DFT results

orthorhombic Bi$_2$Al$_4$O$_9$ (space group Pbam, #55) by GW (G₀W₀@r²SCAN) → theoretical widest gap near the Fermi level 4.471 eV, theoretical gap between filled and empty levels 4.471 eV
trigonal ordered In$_{0.75}$Al$_{0.25}$Sb (space group P3m1, #156) by HSE06 → theoretical widest gap near the Fermi level 0.666 eV, theoretical gap between filled and empty levels 0.666 eV
cubic Sr$_2$CoNbO$_6$ (space group Fm-3m, #225), neutral strontium vacancy ($\mathrm{V_{Sr}}$), supercell size: 40 atoms by PBEsol (remark: doubtful) → theoretical widest gap near the Fermi level 0.423 eV
clinopyroxene MgGeO3 (space group C2/c), Pb substituting for Mg (site 1 of 2), 12.5% Pb by DSH → theoretical widest gap near the Fermi level 4.646 eV, theoretical gap between filled and empty levels 4.646 eV; vs expt.: undoped MgGeO3 (Pbca): optical gap = 5.68 eV (polycrystal, 295 K, diffuse reflectance)
tetragonal K$_2$TeBr$_4$I$_2$ (space group I4/m, #87) by LDA → theoretical widest gap near the Fermi level 1.774 eV, theoretical gap between filled and empty levels 1.774 eV
monoclinic SrYBS$_4$ (space group P2$_1$/m, #11) by HSE06 → theoretical widest gap near the Fermi level 2.625 eV, theoretical gap between filled and empty levels 2.625 eV
6H-zinc sulfide by PBEsol+SOC → theoretical widest gap near the Fermi level 2.005 eV, theoretical gap between filled and empty levels 2.005 eV; vs expt.: band gap = 3.84 eV (6H)
trigonal TiSnS$_4$ (space group P-3m1, #164), aluminum at the titanium position ($\mathrm{Al_{Ti}}$), dopant: Al, 12.5% by r²SCAN+D3(BJ)-ATM → theoretical widest gap near the Fermi level 0.262 eV, theoretical gap between filled and empty levels 0.000 eV
monoclinic SrCaPb$_2$Te$_4$ (space group P2/m, #10), aluminum at the lead position ($\mathrm{Al_{Pb}}$) (site 1 of 2), 1 of 8 replaced by r²SCAN+rVV10 → theoretical widest gap near the Fermi level 0.631 eV, theoretical gap between filled and empty levels 0.189 eV
tetragonal Sn$_3$GeSi$_2$ (space group I-4m2, #119) by HSE06 → theoretical widest gap near the Fermi level 0.853 eV, theoretical gap between filled and empty levels 0.853 eV
ilmenite-type LiNbO3 (space group R-3), Y substituting for Nb, 1 in 8 by r2SCAN → theoretical widest gap near the Fermi level 4.018 eV, theoretical gap between filled and empty levels 4.018 eV; vs expt.: undoped LiNbO3 (R3c): optical gap = 3.72 eV (single crystal, nominally pure, congruent composition (Li-deficient), optical transmission edge)
tetragonal La$_2$NbO$_5$ (space group I4/m, #87), tantalum at the niobium position ($\mathrm{Ta_{Nb}}$), 1 of 4 replaced by r2SCAN → theoretical widest gap near the Fermi level 2.034 eV, theoretical gap between filled and empty levels 2.034 eV
InGa2As3 (space group P31m), S substituting for As (next to 4 Ga), 1 in 18 by r2SCAN → theoretical widest gap near the Fermi level 0.206 eV, theoretical gap between filled and empty levels 0.000 eV
wolframite indium tantalate (space group P2/c, #13), phosphorus at the oxygen position ($\mathrm{P_{O}}$) (next to 1 In and 2 Ta), dopant: P, 12.5% by LDA → theoretical widest gap near the Fermi level 0.517 eV, theoretical gap between filled and empty levels 0.000 eV
monoclinic K$_2$YSbS$_4$ (space group P2/m, #10) by DD-r²SCANH → theoretical widest gap near the Fermi level 2.607 eV, theoretical gap between filled and empty levels 2.607 eV
tetragonal AlB$_4$N$_5$ (space group I-4, #82) by GW (G₀W₀@r²SCAN) → theoretical widest gap near the Fermi level 5.575 eV, theoretical gap between filled and empty levels 5.575 eV
orthorhombic CaScCuS$_3$ (space group Cmcm, #63), yttrium at the scandium position ($\mathrm{Y_{Sc}}$), 1 of 6 replaced by HSE06 → theoretical widest gap near the Fermi level 1.947 eV, theoretical gap between filled and empty levels 1.947 eV
Rb2PdCl4F2 (space group C2/m), Cu substituting for Pd, 1 in 4 by RS-DDH (remark: doubtful) → theoretical widest gap near the Fermi level 1.818 eV
tetragonal Mg$_2$CuGaS$_4$ (space group I-42m, #121) by LDA → theoretical widest gap near the Fermi level 1.554 eV, theoretical gap between filled and empty levels 1.554 eV
monoclinic phosphorus pentasulfide (space group C2/c, #15), germanium at the phosphorus position ($\mathrm{Ge_{P}}$), 1 of 8 replaced by HSE06+D3(BJ) (remark: doubtful) → theoretical widest gap near the Fermi level 1.128 eV
Be2Zn2STe3 (space group P-4m2), Au substituting for Be, 1 in 8 by HSE06 → theoretical widest gap near the Fermi level 1.790 eV, theoretical gap between filled and empty levels 0.000 eV
Zn3SbI3 (space group Pm) by vdW-DF-cx → theoretical widest gap near the Fermi level 1.331 eV, theoretical gap between filled and empty levels 1.331 eV
GaAl2AsSb2 (space group P3m1) by HISS → theoretical widest gap near the Fermi level 0.694 eV, theoretical gap between filled and empty levels 0.694 eV
trigonal Mg$_2$Zn$_6$S$_7$Se (space group P3m1, #156) by optPBE-vdW → theoretical widest gap near the Fermi level 1.711 eV, theoretical gap between filled and empty levels 1.711 eV
Ga3BNP3 (space group Amm2), neutral Ga-on-B antisite, 48-atom cell by MN12-SX → theoretical widest gap near the Fermi level 0.509 eV, theoretical gap between filled and empty levels 0.509 eV
trigonal LaAlWO$_6$ (space group P312, #149), cerium at the lanthanum position ($\mathrm{Ce_{La}}$), 1 of 6 replaced by r2SCAN → theoretical widest gap near the Fermi level 3.216 eV, theoretical gap between filled and empty levels 0.325 eV
Ag4HgGe2S7 (space group Cc) by HSE06 → theoretical widest gap near the Fermi level 1.634 eV, theoretical gap between filled and empty levels 1.634 eV
rhombohedral CaBi$_2$SnO$_6$ (space group R3, #146), nitrogen at the oxygen position ($\mathrm{N_{O}}$) (4-fold site), 1 of 18 replaced by GW (G₀W₀@r²SCAN) (remark: doubtful: the cells may differ in a second way, such as a distortion that only some of them made, so their differences needn't come from the stated change) → theoretical widest gap near the Fermi level 2.108 eV, theoretical gap between filled and empty levels 2.108 eV
Pt$_3$TeS$_4$Se, phosphorus at the sulfur position ($\mathrm{P_{S}}$) (site 1 of 2) in a sheet, 1 of 16 replaced by HSE06 → theoretical widest gap near the Fermi level 1.375 eV, theoretical gap between filled and empty levels 0.000 eV
stannite Cu$_2$HgSiTe$_4$, molybdenum at the copper position ($\mathrm{Mo_{Cu}}$), 1 of 8 replaced by HSE06 → theoretical widest gap near the Fermi level 0.524 eV, theoretical gap between filled and empty levels 0.000 eV
trigonal cadmium iodide (space group P-3m1, #164), chlorine at the iodine position ($\mathrm{Cl_{I}}$) (site 2 of 5), 1 of 30 replaced by HISS → theoretical widest gap near the Fermi level 3.587 eV, theoretical gap between filled and empty levels 3.587 eV; vs expt.: undoped CdI2 (hexagonal): band gap = 3.47 eV
monoclinic NbVO$_5$ (space group C2, #5), neutral oxygen vacancy ($\mathrm{Vac_{O}}$) (site 1 of 6), supercell size: 28 atoms by DD-r²SCANH (remark: doubtful) → theoretical widest gap near the Fermi level 2.475 eV